Computed values

Formula & Space group & Case & Theory & Result & expt. \\
\hline
L10 AlTi & - & - & PW91 & calculated bandgap energy 0.00 eV & AlTi (phase not stated): band gap = 0 eV (metallic, no gap) \\
Sc$_{3}$InN$_{4}$ & Pmm2, No. 25 & (001) in-plane biaxial strain of +2% & DFT (PBE) & conduction-band effective mass 0.37 m₀ & - \\
ScGe$_{2}$SbSe$_{5}$ & P3m1, No. 156 & - & HSE06 hybrid DFT & calculated minimum direct band gap 0.985 eV & - \\
AgNaCl$_{2}$ & P$\bar{3}$m1, No. 164 & - & DFT (PBE) & atomic volume 22.6 Å³ per atom & - \\
PtCo & Pm$\bar{3}$m, No. 221 & in the CoFe lattice & DFT (PBEsol) & mean distance to the closest neighbouring atom 2.425 Å; mean distance between the platinum site and the 8 closest atoms 2.425 Å & - \\
WGeO$_{4}$ & F$\bar{4}$3m, No. 216 & at 1.5 GPa & HSE06 hybrid DFT & calculated bandgap energy 3.68 eV & - \\
VNbC & P3m1, No. 156 & biaxially strained by +4.5% in the (11$\bar{2}$0) plane, cell otherwise fixed & r2SCAN meta-GGA & mean density of states in a window of roughly ±0.2 eV centred on E$_{F}$ 0.418 states/eV per atom & - \\
LaTe & P6$_{3}$/mmc, No. 194 & in the YTe lattice & DFT (PBE) & calculated bandgap energy 0.00 eV & unstrained LaTe (NaCl type, Fm-3m): band gap = 0 eV (a metal, no gap) \\
rocksalt CdTe & - & - & vdW-DF-cx & transverse wave speed c$_{T}$ in a polycrystalline solid 1.868 km s⁻¹; Debye temperature (elastic) 205.8 K & CdTe (F-43m): Debye temperature = 158 K (from elastic constants, from measured elastic constants); CdTe (zincblende, F-43m): transverse speed of sound = 1.7 km/s (300 K) \\
Cd$_{4}$PTe$_{2}$Br & Pmm2, No. 25 & +1.6% uniaxial strain parallel to [100] & GLLB-SC & conduction-band effective mass 0.11 m₀ & - \\
ZnGeN$_{2}$ & P3m1, No. 156 & (10$\bar{1}$0) in-plane biaxial strain of +0.8% & DFT (PBE) & strain energy 1.289 meV/atom; ⟨σ$_{∥}$⟩ (tension positive) 2.224 GPa & - \\
rhombohedral WS$_{2}$ & - & - & PBE+D3(BJ) & atomic volume 17.4 Å³ per atom & volume = 17.74 Å³/atom (diffraction) \\